Calculated properties

tetragonal ZnBeF4 (zinc fluoroberyllate) in I41/a / r²SCAN / G-modulus 25.5 GPa / Young's modulus 69.2 GPa
rhombohedral KCaCeSbO6 in R3 / r2SCAN+rVV10 / net spin moment 0.0 μB/atom
Sc5Sn3 in P63/mcm / r²SCAN (remark: the magnetic order is undecided) / net spin moment 0.0 μB/atom
monoclinic rubidium actinium tin oxide (RbAcSn2O6) in Cm / r²SCAN / crystallographic density D_x 7.77 g/cc / cohesion energy 5.10 eV per atom
rhombohedral cadmium aluminum chloride (CdAlCl4) in R-3 / r2SCAN+D4 / net spin moment 0.0 μB/atom
cubic barium magnesium molybdenum oxide (Ba2MgMoO6) in Fm-3m, gap: HSE06 / the Bethe-Salpeter equation (on r2SCAN's bands) / S_1 exciton binding energy (BSE) 0.999 eV / splitting between the lowest singlet and the lowest bright exciton 602 meV / energy spacing from the lowest singlet exciton (S_1) to the first nondark one 602 meV / total oscillator strength per unit volume of the lowest-energy bright exciton 1.23 per nm³ / oscillator strength f of the lowest-energy bright exciton, maximized over light polarization 1.2 per nm³ / singlet–triplet energy gap ΔE_ST 366.5 meV
rhombohedral erbium niobium carbide (ErNb3C4) in R-3m / r²SCAN (remark: 4f moments left out) / net spin moment 0.0 μB/atom
TeCl4 in Pna21 / r2SCAN+rVV10 / net spin moment 0.0 μB/atom
orthorhombic Ga2AsSeI in Pmn21 / rev-vdW-DF2 / crystallographic density D_x 4.97 g/cc / decomposition energy ΔE_d (compound minus competing phases) -1 meV atom⁻¹
hexagonal rubidium strontium arsenide (RbSrAs) in P63/mmc / r2SCAN+rVV10 / heat of formation -0.9 eV per atom
triclinic LiHg(BF4)F2 in P1 / r²SCAN / net spin moment 0.0 μB/atom
Ga3AlO6 in R3, start: r²SCAN / GW (G0W0 from r2SCAN) / calculated energy gap 6.1 eV; vs experimental value: Al0.5Ga1.5O3 (alloy, monoclinic beta, C2/m): band gap = 5.15 eV (film, XPS energy loss onset)
monoclinic thallium silver titanium telluride (TlAgTiTe3) in P21/m / a learned potential, harmonic, on a structure that the potential relaxed and DFT didn't / lowest zone-center optical phonon frequency (MLIP, imaginary shown as negative) 30 1/cm / ML-potential frequency of the top Gamma-point phonon excluding the LO shift 254 1/cm / lowest cell-doubling zone-boundary phonon frequency (MLIP, imaginary modes shown as negative) 21 1/cm / imaginary soft-mode frequency from an ML potential (most negative value, 0 if none) 0 1/cm / maximum phonon frequency (machine-learning potential) 259 1/cm / mean phonon frequency ⟨ω⟩ (MLIP) 106 1/cm
tetragonal K3GeClF6 in P4/mbm / r²SCAN / V/N 17 Å³ per atom
tetragonal LaMgSiB3 in P4/mmm / r²SCAN / heat of formation -0.6 eV per atom
tetragonal SrMg2Pt2 intermetallic in I4/mmm / r²SCAN / V/N 22 Å³ per atom
orthorhombic BaGa2O4 (barium gallate) in Ama2 / HSE06 / calculated energy gap 4.8 eV
hexagonal yttrium aluminum boride (YAl4B) in P6/mmm / r²SCAN / solar absorptance α_s (flat surface) 33 % / plasmonic quality factor −ε_1/ε_2 at 250 nm 0.97 / reflectance R at λ = 250 nm 64 % / visible light transmittance of a film 10 nm thick 20 %
ilmenite CdSnO3 in R-3 / r2SCAN+rVV10 / calculated energy gap 1.8 eV; vs experimental value: band gap = 3.07 eV (ilmenite)
trigonal thallium niobium oxide (Tl4Nb2O7) in P-3m1 / G0W0 with spin-orbit coupling / calculated energy gap 3.9 eV
rhombohedral cesium lead bismuth telluride (Cs2PbBi2Te5) in R-3m / r2SCAN+rVV10 / net spin moment 0.0 μB/atom
rhombohedral lead tin telluride (PbSnTe2) in R-3m / r2SCAN+rVV10 / V/N 33 Å³ per atom
tetragonal barium copper oxide (BaCu2O4) in I41/a / r²SCAN / net spin moment 0.0 μB/atom
trigonal gallium sulfide (Ga6S7) in P3m1 / r²SCAN / heat of formation -0.8 eV per atom